Computed values

DFT-PBEsol gives Zn3TlPAs2 (P-6m2) a volume of 21 Å³ per atom.
DFT-PBE gives the cesium silver oxide CsAgO (I4/mmm) (I4/m symmetry prior to optimization) a volume of 29 Å³ per atom. In the lab, it shows a volume of 26.96 Å³/atom (diffraction).
DFT (LDA) gives GaAlNP (P3m1) (-1.2% uniaxial strain along [11-20]) a volume of 15 Å³ per atom.
DFT-PBEsol gives the aluminum zirconium tantalum carbide AlZrTaC3 (C2/c) a theoretical band gap of 0.0 eV.
DFT-PBE gives In2AlPSb2 (Cm) ((001) biaxial strain, ε = +0.8%) a longest distance from P to its first shell of neighbours of 2.668 Å and a strain normal to the (001) plane of -0.710 %.
DFT-PBEsol predicts that Co6TaGeSi (P-6) (remark: doubtful) has a net magnetic moment of 0.4 μB per atom.
DFT-PBEsol predicts that TbCo2Ni3 (Cmmm) has a volume of 13 Å³ per atom.
DFT (LDA) predicts that Al2B2N3As (P3m1) has a density of states within about 0.2 eV of the Fermi level of 0.080 states/eV per atom.
DFT-PBEsol gives the tin silicide SnSi2 (I-4m2) a density of 3.963 g/cm³, a mean distance to the nearest neighbour of 2.487 Å, a lattice constant a of 4.095 Å, a lattice constant c of 17.48 Å and a mean distance from the Sn site to its 4 nearest neighbours of 2.567 Å.
PBEsol0 gives rutile TiO2 (P42/mnm) a theoretical band gap of 4.0 eV. Experiment gives it a band gap of 3.0 eV (rutile, bulk).
B3LYP gives GaAlBN3 (P3m1) a theoretical smallest direct gap of 4.984 eV.
DFT (r2SCAN) predicts that Y3Fe5GeO14 (P3) has a net magnetic moment of 0.2 μB per atom.